Computed values

When TaWNi (Ima2) is calculated with MACE-MPA-0 (machine-learned potential), the bulk modulus is 261 GPa.
We ran DFT (PBEsol) on BaLaN (P4/nmm) and found that its cell volume per atom is 30.2 Å³/atom.
When Cs2H2TeSe (P1) is calculated with r2SCAN meta-GGA, the cell volume per atom is 37.6 Å³/atom.
When Mg4Rh3Cu (R-3m) is calculated with PET-OMat-S (machine-learned potential), the single-crystal elastic constant C44 is 45.33 GPa, the ν_H is 0.282, the aggregate compressional wave velocity V_P is 5.208 km s⁻¹, the isotropic aggregate V_S is 2.871 km s⁻¹ and the Debye temperature derived from elastic moduli is 385.1 K.
When MgHg5Se4Te2 (P3m1) (+2% (0001) biaxial strain, out-of-plane dimension fixed) is calculated with PET-MAD-S 1.6 (machine-learned potential), the E(ε) − E(0) is 7.216 meV/atom and the average of the two in-plane principal stresses (tension taken as positive) is 1.782 GPa.
We ran HSE06 hybrid DFT on CrAu4 (C2/m) and found that its near-Fermi-level density of states (DOS, window half-width ≈ 0.4 eV) is 0.254 states/eV per atom and its maximum local spin moment is 4.109 Bohr magnetons. When CrAu4 (Au4X structure, I4/m) is measured, the ordered moment is 3.2 μB (for Cr, literature magnetic measurement).
When B2 VRu (-1.5% (110) biaxial strain) is calculated with r2SCAN+rVV10, the calculated electronic band gap is 0.00 eV. In the lab, unstrained VRu (CsCl type, Pm-3m) shows a band gap of 0 eV (a metal, no gap).
We ran HSE06 hybrid DFT on HfRhPtSi (I-4m2) (same cell size and shape as HfRhPtAl) and found that its calculated electronic band gap is 0.00 eV.
We ran r2SCAN meta-GGA on LuSb2O4Cl (P4/mmm) (+1.6% (100) biaxial strain) (remark: without LO-TO splitting) and found that its maximum zone-center phonon frequency (no LO-TO splitting) is 570 cm^-1.
We ran r2SCAN meta-GGA on α-zinc pyrovanadate (+1.5% shear, axes [010] and [100]) and found that its static k value is 9.4. In experiments on unstrained Zn2V2O7 (C2/c), the static permittivity is 9.67 (polycrystal, microwave dielectric measurement).
When Li2SnSe3 (Imm2) is calculated with r2SCAN meta-GGA, the cell volume per atom is 25.6 Å³/atom. As measured, Li2SnSe3 (Cc) has a volume of 25.08 Å³/atom (173 K, diffraction).
When NaLaYAg (P4mm) is calculated with DFT (PBEsol), the volumetric mass density is 5.215 g/cc, the average nearest-neighbor distance ⟨d_NN⟩ is 3.192 Å, the lattice constant a is 3.621 Å, the cell parameter along the c axis is 8.711 Å and the mean distance between the sodium site and the 13 closest atoms is 3.508 Å.